Formula; Space group; System; Theory; Remark; Result; experiment
tetragonal TiCo2Sn; P4/mmm, #123; (001) biaxial strain, ε = +0.5%; mBEEF; -; total magnetic moment per atom 0.52 μ_B/atom; TiCo2Sn (Fm-3m): net moment = 0.492 μB/atom (at 5 K, by SQUID magnetometry, on a polycrystal)
triclinic C38H40Cl6N6O2S2; P-1, #2; under 2 GPa pressure; r2SCAN+D3(BJ); doubtful: the cell isn't fully relaxed; minimum optical phonon frequency ω_min at the Γ point (imaginary modes negative) 35.34 1/cm; -
PtCoO2 delafossite; -; +3% uniaxial deformation along [0001], cell otherwise fixed; AM05; -; "density of states within about 0.2 eV of the Fermi energy 0.298 states/eV per atom; average electron speed at the Fermi level 4.408 10⁵ m/s; energy relative to the unstrained structure 17.72 meV atom⁻¹; uniaxial stress (+ tensile, − compressive) 17.48 GPa"; -
monoclinic C2H6Cl2SSe; P21, #4; -; HSE06+D3; -; calculated VBM–CBM gap 3.94 eV; -
orthorhombic Ba2CoAgN2; Pmmm, #47; -; DFT-r2SCAN; -; cell volume per atom 20.6 Å³ per atom; -
tetragonal KNaCdSnS4; I-4, #82; I-4 configuration, 33% heteroatomic pairs; PET-OMat-S (machine-learned potential); -; configurational energy relative to the ordered I-4 structure containing 100% unlike pairs 111.2 meV atom⁻¹; -
orthorhombic Al5NPAs3; Imm2, #44; -; GFN1-xTB (tight binding); -; "polycrystalline shear modulus in the Voigt-Reuss-Hill approximation 28.91 GPa; Hill-averaged Young's modulus 76.42 GPa; Hill-averaged Poisson ratio 0.322; empirical-model Hv 4.365 GPa; polycrystalline longitudinal elastic wave velocity vl 5.609 km s⁻¹; transverse elastic wave velocity in the polycrystal 2.876 km s⁻¹"; -
orthorhombic Ti2CrCN2; Fmm2, #42; under 8 GPa pressure; DFT-r2SCAN; -; "lattice parameter a 4.197 Å; unit cell dimension b 4.198 Å; lattice parameter c 12.54 Å; crystallographic density Dx 5.645 g/cm^3; average nearest-neighbor distance 2.062 Å; shortest Ti–neighbor distance in the first coordination shell 2.060 Å"; -
C22H24S2; P-1; -; GW (G₀W₀@r2SCAN); -; calculated minimum direct band gap 4.610 eV; -
rhombohedral CuS2; R-3m, #166; -; DFT (LDA); -; minimum optical phonon frequency ω_min at the Γ point (imaginary modes negative) 140.2 1/cm; -
CuAl2-type AgIn2; -; +1.5% [001] uniaxial strain; DFT-r2SCAN; doubtful: the k-mesh, or the interpolation on it, may be too coarse; "lattice parameter a 6.825 Å; lattice parameter c 5.821 Å; shortest Ag–neighbor distance in the first coordination shell 2.911 Å"; unstrained AgIn2 (CuAl2 type, I4/mcm): a = 6.883, c = 5.615 Å
beta-Sn; I41/amd; +2.4% uniaxial strain along [001], other dimensions held; WC; -; "density of states within about 0.2 eV of the Fermi energy 0.483 states/eV per atom; average electron speed at the Fermi level 12.38 10⁵ m/s"; -
triclinic Fe9O10; P-1, #2; -; DFT-HSE06; "not the ground state; doubtful"; calculated VBM–CBM gap 0.76 eV; -
CuAu-I ordered InGaAs2; -; -; DFT (LDA); doubtful: it includes the strain energy of another functional's geometry; total energy with respect to the Cmmm structure -410.7 meV atom⁻¹; -
AuGaSe2; Ibam; -; PET-OMat-S+D3(BJ) (machine-learned potential); without LO-TO splitting; highest phonon wavenumber at q = 0 (without LO–TO splitting) 264 1/cm; -
Sc3Cu; Cmcm; -; DFT-r2SCAN; -; density of states within about 0.2 eV of the Fermi energy 1.387 states/eV per atom; -
orthorhombic C8O4Se2; Pnnm, #58; -; r2SCAN+D4; -; formation enthalpy -0.05 eV atom⁻¹; -
tetragonal BeZnSi2As4; I-42m, #121; -; DFT-HSE06; -; "threshold energy for strong absorption (10 per micrometer) 2.650 eV; optical reflectance for 589 nm light 31.03 %; refractive index at a wavelength of 589 nm 3.503; imaginary part of the refractive index at 589 nm 0.198; refractive index at a wavelength of 193 nm 1.897; imaginary part of the refractive index at 193 nm 2.941"; -
orthorhombic SrCaNb2O6; Pmn21, #31; +2.25% uniaxial deformation along [010], cell otherwise fixed; DFT-r2SCAN; -; "average nearest-neighbor distance 2.135 Å; shortest Sr–neighbor distance in the first coordination shell 2.560 Å; maximum distance from Sr to its first-shell neighbors 2.792 Å"; -
monoclinic TiMnTe4; C2/m, #12; under 6 GPa pressure; PBEsol+DMFT; -; "largest long-lived d-shell local moment in the paramagnetic state 3.136 μB; largest instantaneous d-shell magnetic moment 3.366 μB"; -
monoclinic Rb2InGaAs2O; Cm, #8; under 1 GPa pressure; DFT-HSE06; -; cell volume per atom 25.6 Å³ per atom; -
trigonal SnW2S8; P-3m1, #164; -; DFT (LDA); -; density of states within about 0.4 eV of the Fermi energy 0.509 states/eV per atom; -
CSe2; P42/mnm; -; r2SCAN+D3(BJ); -; cell volume per atom 30.9 Å³ per atom; -
tetragonal MgSc2Ge2; P4/mbm, #127; +2.25% [001]/[110] shear strain; DFT-r2SCAN; -; "average nearest-neighbor distance 2.648 Å; shortest Mg–neighbor distance in the first coordination shell 2.752 Å; maximum distance from Mg to its first-shell neighbors 2.752 Å"; -